Computed values

Formula & Symmetry & System & Theory & Remark & Result & measured \\
\hline
Si$_2$Sr(11-20) slab & P-3m1 & 7.9 Å film & PBEsol & doubtful & density of states within about 0.2 eV of the Fermi energy 0.338 states/eV per atom & - \\
Al4P2AsSb & R3m & (11-20) surface, 6.1 Å film & PBE & - & mean NN distance 2.426 angstrom; film thickness (nucleus to nucleus) 5.053 angstrom; minimum atomic pair distance r$_{min}$ 2.332 angstrom & - \\
LaO$_6$Y$_3$(11-20) slab & P3m1 & 5.6 Å film & r²SCAN & - & electron affinity 1.09 eV & - \\
BrCo$_2$P(11-20) slab & P-6m2 & 8.1 Å film & PBEsol & - & density of states within about 0.2 eV of the Fermi energy 0.786 states/eV per atom & - \\
BLiO$_2$ & P2$_1$/c & V$_\text{O}^{0}$ (3-fold site), 32-atom cell & r²SCAN & - & computed maximum gap around the Fermi energy 4.170 eV; computed E$_{gap}$ (HOMO-LUMO) 4.170 eV & undoped BLiO2 (P21/c): optical gap 7.56 eV (vacuum-UV transmission cutoff) \\
cubic CNb & - & - & WC & - & V/N 11.1 Å^3/atom & volume 11.16 Å³/atom (diffraction) \\
Ge$_6$PbSi$_5$ & P3m1 & Ga$_\text{Si}$ (site 3 of 5), 20% Ga & PBE & - & density of states within about 0.4 eV of the Fermi energy 0.163 states/eV per atom & - \\
Co$_2$Ni$_2$Pd & I4mm & - & MACE-MPA-0 (machine-learned potential) & - & elastic stiffness constant C$_{44}$ 127.0 GPa; ν$_{VRH}$ 0.287; polycrystalline longitudinal sound velocity 5.918 km/s; transverse sound velocity v$_t$ of the polycrystalline aggregate 3.233 km/s; Debye characteristic temperature from elastic data 469.4 K & - \\
Ru & Fm-3m & H$_\text{i}^{0}$, 27-atom cell & SCAN & - & density of states within about 0.4 eV of the Fermi energy 0.925 states/eV per atom & - \\
O$_8$W$_3$Zr & P1 & - & PET-OMat-S (machine-learned potential) & doubtful: it relaxed to a cell whose proportions differ from the given one's by over 8% & Debye characteristic temperature from elastic data 473.0 K & - \\
BiS$_4$Ta & Cm & - & LDA & doubtful & density of states within about 0.4 eV of the Fermi energy 0.238 states/eV per atom & - \\
Te$_4$TiZn(100) slab & P2/m & 11.8 Å film & PET-OMAD-S (machine-learned potential) & - & surface energy 0.03 J/m^2 & - \\
half-Heusler PtSbY(110) slab & - & 13.8 Å film & HSE06 & - & computed minimum vertical band gap 0.202 eV & bulk PtSbY (F-43m): band gap 0.16 eV (high-temperature resistivity) \\
SeTe$_3$Zn$_4$ & Amm2 & - & Stillinger-Weber (force field) & - & polycrystalline shear modulus in the Voigt-Reuss-Hill approximation 26.10 GPa; VRH-averaged elastic modulus E 69.12 GPa; highest Γ-point phonon frequency of the simulation cell 303.9 cm⁻¹; ν$_{VRH}$ 0.324; polycrystalline longitudinal sound velocity 4.237 km/s; transverse sound velocity v$_t$ of the polycrystalline aggregate 2.162 km/s & - \\
Bi$_2$RuSr & C2/m & - & r²SCAN & doubtful & density of states within about 0.4 eV of the Fermi energy 0.383 states/eV per atom & - \\
zinc-blende HgSe(110) slab & F-43m & 6.6 Å film & PBEsol & - & surface energy 0.23 J/m^2 & - \\